According to HSE06, monoclinic ordered GeTe0.5S1.5 [C2, no. 5] has a computed band gap Eg of 2.62 eV. At the PET-OMat-S (machine-learned potential) level, monoclinic Al2 Ca3 P4 [C2/c, no. 15] shows a volume of 22.5 A^3/atom. At the HSEsol level, LiYbSe2 [R-3m] (remark: 4f levels left out) shows a computed band gap Eg of 2.29 eV. At the r2SCAN level, tetragonal Br1 Co1 La1 Nb2 O7 [P4/mmm, no. 123] shows a volume of 14.9 A^3/atom. At the GLLB-SC level, orthorhombic Cl1 H3 Pb1 [Cmc2_1, no. 36] (under 1 GPa) shows a computed band gap Eg of 5.99 eV. At the r2SCAN level, orthorhombic Al5 Co2 Ni2 Rh1 [Amm2, no. 38] shows a largest Rh–ligand distance in the first coordination shell of 2.903 Å. At the MS-B86bl level, monoclinic Hf1 Ni3 P4 Pd1 Ti2 [Pm, no. 6] (under 6 GPa) shows a density of electronic states g(E) within roughly 0.4 eV on either side of the Fermi level of 0.329 states/eV per atom. According to r2SCAN, tetragonal ordered KZn0.5Cd0.5As [P-4m2, no. 115] has a formation energy of -0.54 eV per atom. According to MACE-MPA-0 (machine-learned potential), TaFe4Hg [F-43m] has a bulk modulus K of 208 GPa. According to PBEsol, NaCuSe [Cmme] has a bulk modulus K of 24 GPa. According to HSE06+D3, monoclinic C4H4N8 [P2_1/c, no. 14] (under 1 GPa) has a largest H–ligand distance in the first coordination shell of 1.076 Å and a volumetric change of -6.141 %. At the r2SCAN level, rhombohedral Nb1 O12 P6 [R-3, no. 148] shows a volume of 15.3 A^3/atom. According to HISS+SOC, rhombohedral dicesium oxide [R-3m, no. 166] has a computed lowest direct band-gap energy E_dir of 2.730 eV. According to PET-MAD-S 1.6 (machine-learned potential), MgLaIrGe2 [I-4m2] (+1.2% uniaxial strain along [001]) has a volume of 19.7 A^3/atom. According to HSE06, tetragonal In1 Ni1 Pd2 [P4/mmm, no. 123] (lattice fixed to that of Pd2AuIn) has a polycrystalline transverse sound velocity of 2.023 km s⁻¹ and a Debye temperature from elastic constants of 263.9 K. According to r2SCAN, ZrMoN2 [P3m1] has a computed band gap Eg of 0.00 eV. At the MACE-MPA-0 (machine-learned potential) level, YbZn2P2 [P-3m1] shows a formation energy of -0.76 eV per atom. At the HSE06 level, rhombohedral B1 N2 Sc1 [R3m, no. 160] shows a volume of 10.0 A^3/atom. According to r2SCAN, Ge6Se5Te [C2/m] (-2% biaxial strain in the (010) plane) has a computed band gap Eg of 0.00 eV. According to PBEsol, tetragonal Co1 F6 Sn1 [I4/m, no. 87] (↑↓↑↓ spin stacking of (101) planes) (remark: doubtful: the cells may differ in a second way, such as a distortion that only some of them made, so their differences needn't come from the stated change) has a density of 4.446 g cm⁻³. At the revTPSS level, cubic perovskite BaVO3 shows a computed band gap Eg of 0.00 eV. According to PBEsol, CuAgAl2Te4 [P1] has an energy relative to the I-4 ordering of 45.83 meV per atom. At the HSE06+D3 level, rhombohedral zinc aluminum selenide [R-3m, no. 166] (+1% isotropic strain within the (0001) plane) shows a computed band gap Eg of 1.86 eV. As measured, unstrained ZnAl2Se4 (I-4) has a band gap of 3.52 eV (13 K, optical energy gap). At the rev-vdW-DF2 level, cubic As1 Cu3 [Pm-3m, no. 221] shows a bulk modulus K of 125 GPa.